Crystal & Symmetry & Case & Theory & Remark & Result & experiment \\
\hline
monoclinic Sn3HfS4Se4 & Cm & - & rVV10 & - & Voigt–Reuss–Hill shear modulus 16.94 GPa; Young's modulus E in the Hill approximation 43.63 GPa; Poisson's ratio (Voigt–Reuss–Hill average) 0.288 & - \\
Y3Zn2Al3 & Cmcm & (110) surface, 8.1 Å film & HSE & - & N(E) within ~0.2 eV of EF 0.540 states/eV per atom & - \\
trigonal Pb6STe5(10-10) & P-3m1 & 7.8 Å film & DFT-LDA & doubtful: it includes the strain energy of another functional's geometry & γ_surf 0.6 J m-2 & - \\
hexagonal Sn6Mn6Mg & P6/mmm & Si_Sn center (site 1 of 3), 5.56% Si & r²SCAN & - & N(E) within ~0.4 eV of EF 0.523 states/eV per atom; spin polarisation in the vicinity of the Fermi level -12.88 %; total magnetic moment per cell 48.51 μ_B; largest on-site spin moment 2.921 μ_B & - \\
monoclinic NbZrHf2S8 & Pm & atomically thin sheet, 1 layer & r2SCAN+D3(BJ) & - & N(E) within ~0.2 eV of EF 0.333 states/eV per atom & - \\
trigonal SrH2S2 & P-3m1 & atomically thin sheet, 1 layer & HSEsol & - & effective mass of electrons 0.52 mₑ & - \\
Nb3Ag2 & I4/mmm & (110) surface, 7.1 Å film & r2SCAN+D3(BJ) & - & γ_surf 2.2 J m-2 & - \\
Nb3N2 & R-3c & neutral Nb vacancy, 40-atom cell, Nb-rich & GGA-PBEsol & - & energy of formation 2.4 eV & - \\
tetragonal Y4SiSe3 & I4/mmm & - & DFT-LDA & - & N(E) within ~0.4 eV of EF 0.348 states/eV per atom & - \\
cubic Ir7Sc4Ge6 & Im-3m & Si_Ge center, 1 in 12 & HSE & - & substitutional energy -0.6 eV & - \\
orthorhombic ordered GaTe0.25Se0.75 & Pmn21 & Ge_Ga center (site 3 of 4), 1 in 16 & r2SCAN+D3(BJ) & doubtful: the moment doesn't fit the electron count, so bands are partly filled on this k-mesh & total magnetic moment per cell 0.556 μ_B; largest on-site spin moment 0.106 μ_B & - \\
tetragonal LaBaS2F(100) & P4/nmm & 6.3 Å film & r2SCAN+SOC & - & γ_surf 0.8 J m-2 & - \\
monoclinic AuRbSeS2(110) & C2/c & 10.9 Å film & GGA-PBEsol & - & electron affinity 3.6 eV & - \\
tetragonal Ir8Hf & I4/mmm & - & TASK & - & N(E) within ~0.2 eV of EF 1.054 states/eV per atom & - \\
Sc2N & I41/amd & (001) surface, 9.5 Å film & r²SCAN & - & N(E) within ~0.2 eV of EF 0.988 states/eV per atom & - \\
tetragonal NiRh3(100) & I4/mmm & 7.4 Å film & HSE & - & calculated bandgap energy 0.0 eV & - \\
monoclinic CsAsH(010) & C2/m & 5.6 Å film & HSEsol & - & calculated bandgap energy 1.3 eV & - \\
rhombohedral MnPbMg2O6 & R3 & In_Mg center (site 1 of 2), 1 in 8 & AM05 & doubtful: it includes the strain energy of another functional's geometry & substitutional energy 2.4 eV & - \\
orthorhombic Zn4AuIr2 & Cmmm & Ga_Zn center (11-fold site), 1 in 16 & HSE & - & substitutional energy -0.6 eV & - \\
monoclinic TaFeTe3 & P21/m & atomically thin sheet, 1 layer & BEEF-vdW & doubtful & spin polarisation in the vicinity of the Fermi level 2.90 % & - \\
cubic CuTeSe & P213 & P_Se center, 25% P & r²SCAN & - & lattice parameter along the a axis 6.338 angstrom; average nearest-neighbor distance at the 4-coordinate dopant site 2.433 angstrom; volume change per atom -2.744 % & - \\
tetragonal Ni2HoB2C & I4/mmm & - & GGA-PBEsol & - & net magnetic moment μ 0.6 μB/atom & saturation moment per atom = 1.667 μB (single crystal, in a saturating field, 2 K, SQUID magnetisation) \\
AlCr2B2 MAB phase(100) & - & 4.4 Å film & GGA-PBEsol & - & net magnetic moment μ 0.4 μB/atom & - \\
VO2 & I4/m & (100) surface, 10.0 Å film & r²SCAN & - & net magnetic moment μ 0.3 μB/atom & - \\